{"compound": "triclinic C4H10DyN3O12", "space_group": "P-1", "measured": "volume = 9.94 Å³/atom (296 K, diffraction)", "method": "r²SCAN+rVV10", "volume [A^3/atom]": 9.4}
{"compound": "trigonal In3 Sb1 Te2", "space_group": "P-3m1", "method": "r²SCAN+rVV10", "volume-normalized absorption cross section of a small nanosphere in water (400–700 nm) [μm²/μm³]": 12, "volume-normalized absorption cross section of a small nanosphere in water (700–1350 nm) [μm²/μm³]": 8.9}
{"compound": "orthorhombic Cs1 I2 K5 O2", "space_group": "Cmmm", "method": "r²SCAN+rVV10", "calculated minimum direct band gap [eV]": 1.25, "calculated E_gap with SO coupling [eV]": 1.25}
{"compound": "rhombohedral Bi2 Ca1 O6 Pd1", "space_group": "R3", "method": "r²SCAN", "valence-band separation Ev1 − Ev2 [eV]": 0.39}
{"compound": "monoclinic Li1 Na4 Ni5 O10", "space_group": "C2/m", "method": "r²SCAN+U shifted to the HSE06 gap", "long-wavelength refractive index": 2.26, "ε∞": 5.09, "refractive index at a wavelength of 589 nm": 2.46, "double refraction at long wavelengths": 0.527, "optical birefringence at 589 nm": 0.616, "direct absorption onset at α = 1 μm⁻¹ [eV]": 2.42}
{"compound": "triclinic Mn1 N1", "space_group": "P-1", "measured": "Mn1 N1 (I4/mmm): bulk modulus = 173 GPa (powder, X-ray diffraction in a diamond anvil cell)", "method": "r²SCAN", "linear pressure coefficient of Eg [meV/GPa]": 19.0, "calculated band-gap deformation potential dE_g/d ln V [eV]": -1.54, "calculated derivative of the smallest direct gap with respect to ln V [eV]": -2.30, "logarithmic volume derivative of the magnetic moment": 0.34, "hydrostatic bulk modulus [GPa]": 81.0}
{"compound": "rhombohedral K4 La1 Np3 S8", "space_group": "R-3m", "method": "r²SCAN+rVV10", "distance between the nearest neptunium and sulfur atoms [angstrom]": 2.84, "distance between the nearest lanthanum and sulfur atoms [angstrom]": 2.89, "distance between the nearest potassium and sulfur atoms [angstrom]": 3.17}
{"compound": "trigonal Ni1 O9 Sr3 Tc2", "space_group": "P-3m1", "method": "r²SCAN+U", "size of the Tc NMR quadrupolar coupling CQ [MHz]": 12.5, "frequency of the uppermost Tc NQR line [MHz]": 2.08}
{"compound": "tetragonal Ge1 Pt5 Sc1", "space_group": "P4/mmm", "method": "r²SCAN", "volume [A^3/atom]": 16.1}
{"compound": "triclinic C16H20CuN14", "space_group": "P-1", "method": "r²SCAN+rVV10", "hole mass 14° off the c-axis [m_e]": 8.1, "hole eff. mass (21° from [110]) [m_e]": 38}
{"compound": "Ba2Mg5Zn4", "space_group": "C2/m", "method": "r²SCAN", "imaginary part of the interband dielectric function at 0.5 eV": 98, "imaginary part of the interband dielectric function at 0.75 eV": 60, "imaginary part of the interband dielectric function at 1 eV": 39, "imaginary part of the interband dielectric function at 1.25 eV": 28, "imaginary part of the interband dielectric function at 1.5 eV": 24, "imaginary part of the interband dielectric function at 2 eV": 14}
{"compound": "monoclinic Pd2 Se3 Ta1", "space_group": "P2_1/m", "method": "r²SCAN+rVV10", "ΔHf [eV per atom]": -0.56}
{"compound": "orthorhombic La5 Ru2 Te2", "space_group": "Cmce", "method": "r²SCAN+rVV10", "Fermi-level density of states [per eV per atom]": 0.80}
{"compound": "tetragonal F4 O1 W1", "space_group": "I4", "method": "HSE06", "calculated minimum direct band gap [eV]": 6.44, "calculated E_gap with SO coupling [eV]": 6.17, "calculated smallest direct gap including spin–orbit coupling (SOC) [eV]": 6.37}
{"compound": "trigonal Cu1 F6 Ga1 Na1", "space_group": "P-31c", "method": "r²SCAN", "ΔHf [eV per atom]": -2.58}
{"compound": "monoclinic Ca2 Hf1 O6 V1", "space_group": "C2/m", "method": "r²SCAN+U", "5d orbital population per Hf atom (occupied states)": 1.8, "Hf 5d-band center vs. VBM (occupied states) [eV]": -4.39, "3d orbital population per V atom (occupied states)": 2.9, "V 3d-band center vs. VBM (occupied states) [eV]": -3.61, "2p orbital population per O atom (occupied states)": 5.1, "O 2p-band center vs. VBM (occupied states) [eV]": -3.38}
{"compound": "trigonal Br6 Cs1 Na1 W1", "space_group": "P-31c", "method": "r²SCAN+U+rVV10", "mean Bader basin volume V_Bader of Cs [Å^3]": 39.5, "mean Bader basin volume V_Bader of Na [Å^3]": 9.4, "mean Bader basin volume V_Bader of W [Å^3]": 14.5, "mean Bader basin volume V_Bader of Br [Å^3]": 40.1}
{"compound": "orthorhombic Co2 Rh1 S4", "space_group": "Imma", "method": "r²SCAN", "volume [A^3/atom]": 16.0}
{"compound": "hexagonal As1 Pt4 Sb3", "space_group": "P-6m2", "method": "r²SCAN", "nearest-neighbour Pt–Pt distance [angstrom]": 2.67, "distance between the nearest platinum and antimony atoms [angstrom]": 2.72, "distance between the nearest platinum and arsenic atoms [angstrom]": 2.73}
{"compound": "tetragonal Pt9 Sb2 Zn1", "space_group": "P4/mmm", "method": "r²SCAN", "ΔHf [eV per atom]": -0.26}
{"compound": "trigonal Ca1 Cl6 Pb1 Zn1", "space_group": "P-31c", "method": "r²SCAN+rVV10", "Cl 3p-band center vs. VBM (occupied states) [eV]": -1.77}
{"compound": "monoclinic Br2 Cl2 Si1", "space_group": "C2/c", "method": "r²SCAN+rVV10", "effective mass of holes in the [101] direction [m_e]": 2.8, "hole effective mass along [010] [m_e]": 3.0}
{"compound": "rhombohedral Ba1 Cl2 O6 Se2 Zn2", "space_group": "R-3m", "method": "HSE06", "calculated band-gap energy [eV]": 5.70}
{"compound": "rhombohedral Ag1 S1 Se1", "space_group": "R3m", "method": "r²SCAN", "imaginary part of the interband dielectric function at 3 eV": 2.9, "imaginary part of the interband dielectric function at 5 eV": 4.1}